Computed values

Task: estimate the r²SCAN result for YZr₂N₃ in No. 139 (-1% biaxial strain in the (001) plane).
Answer: lattice parameter a 3.278 Å, c-axis length 14.08 Å, ρ 6.880 g/cm^3, average nearest-neighbour interatomic distance 2.284 Å, shortest bond length from Y to its first coordination sphere 2.318 Å and maximum first-shell bond length around yttrium 2.404 Å

Q: What does r²SCAN give for YSc₅N₆ in No. 164?
A: The lattice parameter a is 3.229 Å, the c-axis length is 15.82 Å, the ρ is 4.622 g/cm^3 and the average nearest-neighbour interatomic distance is 2.276 Å.

Q: What does r²SCAN give for LuCo₂Ge₂ in No. 69?
A: The lattice parameter a is 5.484 Å, the lattice parameter b is 5.485 Å, the c-axis length is 9.985 Å, the ρ is 9.687 g/cm^3, the average nearest-neighbour interatomic distance is 2.444 Å and the avg. distance from Lu to its 16 NNs is 3.089 Å.

Task: estimate the r²SCAN result for CdSnSiO₅ in No. 15.
Answer: lattice parameter a 6.763 Å, lattice parameter b 8.711 Å, c-axis length 7.271 Å, ρ 5.771 g/cm^3, average nearest-neighbour interatomic distance 1.786 Å and lattice angle β of the conventional cell 114.3 degrees

Task: estimate the HSE06+D3 result for InGaSSe2 in R3m.
Answer: lattice parameter a 3.878 Å, c-axis length 28.53 Å, ρ 5.021 g/cm^3 and average nearest-neighbour interatomic distance 2.432 Å

Task: estimate the r²SCAN result for GeSi₂ in No. 164 (+0.5% biaxial strain in the (0001) plane).
Answer: lattice parameter a 3.915 Å, c-axis length 9.518 Å, ρ 3.386 g/cm^3, average nearest-neighbour interatomic distance 2.375 Å, shortest bond length from Si to its first coordination sphere 2.344 Å and maximum first-shell bond length around silicon 2.407 Å

Task: estimate the r²SCAN result for ordered Sr₀.₅Ca₀.₅AuGa in No. 164 (-1.5% uniaxial strain along [1-100]).
Answer: lattice parameter a 4.527 Å, c-axis length 7.725 Å, ρ 7.932 g/cm^3, average nearest-neighbour interatomic distance 2.817 Å, shortest bond length from Au to its first coordination sphere 2.607 Å and maximum first-shell bond length around gold 2.636 Å

Q: What does GGA-PBEsol give for Ag₃SnF₇ in No. 8?
A: The lattice parameter a is 7.637 Å, the c-axis length is 6.213 Å, the ρ is 6.116 g/cm^3, the average nearest-neighbour interatomic distance is 2.123 Å, the lattice angle β of the conventional cell is 120.1 degrees and the shortest bond length from Ag to its first coordination sphere is 2.250 Å.

Q: What does r²SCAN give for ScBiSbInO6 in R3 (at 6 GPa)?
A: The lattice parameter a is 5.762 Å, the c-axis length is 14.03 Å, the ρ is 7.240 g/cm^3, the average nearest-neighbour interatomic distance is 2.068 Å, the shortest bond length from In to its first coordination sphere is 2.100 Å and the maximum first-shell bond length around indium is 2.204 Å.

Q: What does HSE give for SrN₆ in No. 70?
A: The lattice parameter a is 6.118 Å, the lattice parameter b is 11.58 Å, the c-axis length is 12.03 Å, the ρ is 2.675 g/cm^3 and the average nearest-neighbour interatomic distance is 1.384 Å.
As measured, it has a = 6.12, b = 11.546, c = 11.826 Å (single crystal, single-crystal X-ray diffraction, on the paper's own axes) and a density of 2.73 g/cm³.

Task: estimate the r²SCAN result for Cu₂PbTe₃ in No. 8.
Answer: lattice parameter a 7.557 Å, lattice parameter b 13.29 Å, c-axis length 4.370 Å, ρ 6.665 g/cm^3, average nearest-neighbour interatomic distance 2.628 Å and avg. distance from Pb to its 4 NNs 2.968 Å

Task: estimate the r²SCAN result for Y₄AgIn in No. 123.
Answer: lattice parameter a 3.583 Å, c-axis length 13.19 Å, ρ 5.671 g/cm^3 and average nearest-neighbour interatomic distance 3.204 Å

Task: estimate the r²SCAN result for ordered Cs₀.₅K₀.₅AgO₂ in No. 5 (-1% biaxial strain in the (001) plane).
Answer: lattice parameter a 6.902 Å, lattice parameter b 9.393 Å, c-axis length 5.825 Å, ρ 4.178 g/cm^3, average nearest-neighbour interatomic distance 2.207 Å and shortest bond length from Ag to its first coordination sphere 1.993 Å

Q: What does r²SCAN+D3(BJ) give for indium(II) telluride (InTe) in No. 12?
A: The lattice parameter a is 7.491 Å, the lattice parameter b is 4.325 Å, the c-axis length is 9.260 Å, the ρ is 5.574 g/cm^3, the average nearest-neighbour interatomic distance is 2.812 Å and the avg. distance from Te to its 3 NNs is 2.848 Å.
In experiments on InTe (tetragonal, I4/mcm), the density is 6.29 g/cm³.

Task: estimate the HSE result for wurtzite GaAs in P63mc (-3% biaxial strain in the (11-20) plane).
Answer: lattice parameter a 3.936 Å, c-axis length 6.401 Å, ρ 5.461 g/cm^3, average nearest-neighbour interatomic distance 2.413 Å, shortest bond length from As to its first coordination sphere 2.413 Å and maximum first-shell bond length around arsenic 2.440 Å
Measurements on unstrained GaAs (P63mc) find a = 3.989, c = 6.564 Å (powder). Measurements on unstrained GaAs (zincblende, F-43m) find a density of 5.3 g/cm³ (300 K).

Q: What does r²SCAN give for Cd₂Sc₃InO₈ in No. 166 (-1.2% biaxial strain in the (0001) plane)?
A: The lattice parameter a is 6.316 Å, the c-axis length is 15.88 Å, the ρ is 5.472 g/cm^3, the average nearest-neighbour interatomic distance is 2.127 Å, the shortest bond length from O to its first coordination sphere is 2.112 Å and the maximum first-shell bond length around oxygen is 2.192 Å.

Q: What does r²SCAN give for ordered Sr₃Si₀.₅Ge₀.₅O in No. 44 (at 1 GPa)?
A: The lattice parameter a is 7.067 Å, the lattice parameter b is 10.02 Å, the c-axis length is 7.111 Å, the ρ is 4.344 g/cm^3, the average nearest-neighbour interatomic distance is 2.655 Å and the shortest bond length from Ge to its first coordination sphere is 3.154 Å.

Task: estimate the r²SCAN result for ordered MgS₀.₅Te₀.₅ in No. 156.
Answer: lattice parameter a 4.286 Å, c-axis length 6.974 Å, ρ 3.117 g/cm^3, average nearest-neighbour interatomic distance 2.537 Å, shortest bond length from Mg to its first coordination sphere 2.441 Å and maximum first-shell bond length around magnesium 2.802 Å

Q: What does r²SCAN+D3(BJ) give for orthorhombic copper metagermanate (-0.5% uniaxial strain along [010]) (remark: not the ground state)?
A: The lattice parameter a is 8.265 Å, the lattice parameter b is 2.922 Å, the c-axis length is 4.852 Å, the ρ is 5.220 g/cm^3, the average nearest-neighbour interatomic distance is 1.787 Å and the shortest bond length from O to its first coordination sphere is 1.743 Å.
When CuGeO3 (Pmma) is measured, a = 8.475, b = 2.943, c = 4.802 Å (on the paper's own axes). When unstrained CuGeO3 (Pmma) is measured, the density is 5.11 g/cm³.

Q: What does r²SCAN give for ScAuGe in No. 216 (-0.8% uniaxial strain along [111])?
A: The lattice parameter a is 6.231 Å, the ρ is 8.638 g/cm^3, the average nearest-neighbour interatomic distance is 2.686 Å, the shortest bond length from Sc to its first coordination sphere is 2.693 Å, the maximum first-shell bond length around scandium is 2.700 Å and the mean ε_trans is 0.211 %.

Task: estimate the r²SCAN result for CaCuTeF in No. 129.
Answer: lattice parameter a 4.064 Å, c-axis length 9.116 Å, ρ 5.520 g/cm^3 and average nearest-neighbour interatomic distance 2.513 Å

Task: estimate the r²SCAN result for AgBS₂ in No. 122.
Answer: lattice parameter a 5.491 Å, c-axis length 8.546 Å, ρ 4.712 g/cm^3, average nearest-neighbour interatomic distance 2.100 Å, shortest bond length from B to its first coordination sphere 1.950 Å and maximum first-shell bond length around boron 1.950 Å

Task: estimate the r²SCAN result for TaNi₆Cd in No. 123.
Answer: lattice parameter a 3.662 Å, c-axis length 7.280 Å, ρ 10.98 g/cm^3 and average nearest-neighbour interatomic distance 2.549 Å

Q: What does r²SCAN give for Nb₂Ag in No. 12?
A: The lattice parameter a is 4.356 Å, the lattice parameter b is 3.442 Å, the c-axis length is 7.382 Å, the ρ is 9.221 g/cm^3, the average nearest-neighbour interatomic distance is 2.776 Å and the avg. distance from Ag to its 12 NNs is 2.982 Å.

Task: estimate the r²SCAN result for Li3NbO4 in I4/mmm (at 9 GPa).
Answer: lattice parameter a 4.052 Å, c-axis length 8.075 Å, ρ 4.451 g/cm^3, average nearest-neighbour interatomic distance 1.977 Å, shortest bond length from O to its first coordination sphere 1.905 Å and maximum first-shell bond length around oxygen 2.133 Å

Task: estimate the r²SCAN result for Ba₂SeH₂ in No. 164 (at 8 GPa).
Answer: lattice parameter a 4.306 Å, c-axis length 7.169 Å, ρ 5.131 g/cm^3, average nearest-neighbour interatomic distance 2.675 Å, shortest bond length from Ba to its first coordination sphere 2.561 Å and maximum first-shell bond length around barium 2.612 Å

Task: estimate the HSE result for ZnGaAlS₂O₂ in No. 5 (-2% biaxial strain in the (001) plane).
Answer: lattice parameter a 6.632 Å, lattice parameter b 9.116 Å, c-axis length 4.904 Å, ρ 3.790 g/cm^3, average nearest-neighbour interatomic distance 1.945 Å and shortest bond length from Al to its first coordination sphere 1.767 Å

Q: What does r²SCAN give for CaAuF₅ in No. 2 (-0.5% biaxial strain in the (001) plane)?
A: The lattice parameter a is 4.268 Å, the c-axis length is 5.972 Å, the ρ is 4.675 g/cm^3, the average nearest-neighbour interatomic distance is 1.987 Å, the shortest bond length from F to its first coordination sphere is 1.924 Å and the maximum first-shell bond length around fluorine is 2.134 Å.

Q: What does r²SCAN give for GaBAsSb in No. 25?
A: The lattice parameter a is 3.810 Å, the lattice parameter b is 3.848 Å, the c-axis length is 5.597 Å, the ρ is 5.610 g/cm^3, the average nearest-neighbour interatomic distance is 2.292 Å and the shortest bond length from Sb to its first coordination sphere is 2.310 Å.

Q: What does r²SCAN+D3(BJ) give for 1T-palladium diselenide?
A: The lattice parameter a is 3.747 Å, the c-axis length is 4.864 Å, the ρ is 7.420 g/cm^3, the average nearest-neighbour interatomic distance is 2.521 Å, the shortest bond length from Pd to its first coordination sphere is 2.521 Å and the maximum first-shell bond length around palladium is 2.521 Å.
Experimentally, PdSe2 (distorted pyrite-type orthorhombic, Pbca) has a density of 6.77 g/cm³.

Task: estimate the r²SCAN+D3(BJ) result for 1T-hafnium(IV) sulfide (at 1.5 GPa).
Answer: lattice parameter a 3.598 Å, c-axis length 5.703 Å, ρ 6.301 g/cm^3, average nearest-neighbour interatomic distance 2.526 Å, shortest bond length from S to its first coordination sphere 2.526 Å and maximum first-shell bond length around sulfur 2.526 Å
Measurements on HfS2 (P-3m1) at ambient pressure find a = 3.635, c = 5.856 Å. Measurements on HfS2 (hexagonal, P-3m1) at ambient pressure find a density of 6.03 g/cm³ (theoretical density).

Q: What does r²SCAN give for ordered AlP₀.₈As₀.₂ in No. 44?
A: The lattice parameter a is 3.898 Å, the lattice parameter b is 19.49 Å, the c-axis length is 5.510 Å, the ρ is 2.647 g/cm^3, the average nearest-neighbour interatomic distance is 2.377 Å and the shortest bond length from Al to its first coordination sphere is 2.368 Å.